Calculated properties

According to rigid-ion Morse (force field), tetragonal BaZrO3 (barium zirconate) in I4/mcm, tetragonal (-1.5% uniaxial strain along [001]) (remark: doubtful) has a strain-induced change in total energy of 3.827 meV/atom and a uniaxial normal stress (compression negative) of -5.680 GPa.
At the GGA-PBE level, cubic PtCo in Pm-3m, cubic shows an electronic DOS in a window of about ±0.2 eV centered on the Fermi energy of 1.635 states/eV per atom, a spin polarisation in the vicinity of the Fermi level of -86.54 % and a maximum site-projected spin moment of 1.950 Bohr magnetons. Experimentally, PtCo (P4/mmm) has an ordered moment of 1.7 μB (for Co, on a powder).
According to MACE-MPA-0 (machine-learned potential), orthorhombic InAgCoCe2 in Pmc21, orthorhombic (+1% biaxial strain in the (100) plane) has a volume of 23 Å³ per atom.
At the GFN1-xTB (tight binding) level, orthorhombic GeSi3 in Pmc21, orthorhombic (+2.25% shear strain between [001] and [100]) (remark: without LO-TO splitting) shows a highest Γ-point phonon frequency of 436 cm^-1. Measurements on Si0.75Ge0.25 (diamond-type random alloy, Fd-3m) find a highest zone-centre phonon of 502 cm⁻¹ (film, 300 K, Raman scattering).
According to optB88-vdW, orthorhombic GaScYN3 in Imm2, orthorhombic has a volume of 12 Å³ per atom.
At the SevenNet-0 (machine-learned potential) level, Sr2AlNbO6 in P4/mmm shows a volume of 12 Å³ per atom.
According to GGA-PBEsol, tetragonal HfZrO4 (HZO) in P-4m2, tetragonal (+3% biaxial strain in the (001) plane) has a mean clamped-ion dielectric constant of 5.331.
At the WC level, TiWCN in P3 (at 10 GPa) shows an electronic DOS in a window of about ±0.4 eV centered on the Fermi energy of 0.344 states/eV per atom.
At the MACE-MPA-0 (machine-learned potential) level, trigonal GaInCu2O4 in P-3m1, trigonal (at 12 GPa) shows a volume of 12 Å³ per atom.
At the RPBE level, B2 RuAl in Pm-3m shows an electronic DOS in a window of about ±0.2 eV centered on the Fermi energy of 0.826 states/eV per atom and an average electron speed at the Fermi level of 5.367 10⁵ m/s.
According to LDA, SnPtS2Se2 in Pm has a volume of 21 Å³ per atom.
At the vdW-DF-cx level, trigonal MoWTaS6 in P3m1, trigonal (-0.75% biaxial strain in the (0001) plane) shows an electronic DOS in a window of about ±0.2 eV centered on the Fermi energy of 0.263 states/eV per atom.
According to EAM (force field), rhombohedral AlCu2Ni in R3m, rhombohedral (remark: doubtful: it relaxed to a cell whose proportions differ from the given one's by over 8%) has a volume of 13 Å³ per atom.
According to Stillinger-Weber (force field), greenockite (cadmium sulfide) (+2.25% shear strain between [11-20] and [0001]) has a strain-induced change in total energy of 1.540 meV/atom and a shear component of the stress tensor of 0.903 GPa.
At the GGA-PBEsol level, tetragonal MnRb3F6 in I4/mmm, tetragonal shows a volume of 19 Å³ per atom.
At the r²SCAN level, hexagonal NbTaHf2N4 in P-6m2, hexagonal (P-6m2 order with 40% unlike pairs) shows a calculated density of 12.91 g/cm^3 and an average nearest-neighbour interatomic distance of 2.221 Å.
According to GGA-PBE, orthorhombic InSbO2S2 in Cmmm, orthorhombic has a volume of 18 Å³ per atom.
At the GGA-PBEsol level, monoclinic NbTaY2O8 in P2, monoclinic shows a CBM effective mass of 3.02 mₑ.
At the GGA-PBE level, trigonal HgTe (mercury telluride) in P3221, trigonal shows a volume of 34 Å³ per atom. In experiments on HgTe (F-43m), the volume is 34.01 Å³/atom (diffraction).
At the GGA-PBEsol level, tetragonal VScLa2O6 in P4/mmm, tetragonal shows an electronic DOS in a window of about ±0.2 eV centered on the Fermi energy of 0.288 states/eV per atom, a spin polarisation in the vicinity of the Fermi level of 80.99 % and a maximum site-projected spin moment of 1.519 Bohr magnetons.
At the PET-OMat-S (machine-learned potential) level, Ni8CO in P4/mmm (+1% uniaxial strain along [001]) shows a strain-induced change in total energy of 0.512 meV/atom and a uniaxial normal stress (compression negative) of 1.467 GPa.
According to GGA-PBE, LaCuS2 in P21/c (+1% uniaxial strain along [010]) has a volume of 21 Å³ per atom. As measured, unstrained LaCuS2 (P21/c) has a volume of 20.86 Å³/atom (diffraction).
According to GGA-PBE, orthorhombic PtCoRuSi6 in Fmm2, orthorhombic has an electronic DOS in a window of about ±0.4 eV centered on the Fermi energy of 0.380 states/eV per atom.
According to LDA, GeS2 in Pa-3 has an electronic DOS in a window of about ±0.4 eV centered on the Fermi energy of 0.434 states/eV per atom, a Hill-averaged shear modulus GH of 24.57 GPa and a Young's modulus E in the Hill approximation of 67.53 GPa. In the lab, GeS2 (amorphous) shows a shear modulus of 6.06 GPa (glass, listed for glass transition range) and a Young's modulus of 20 GPa.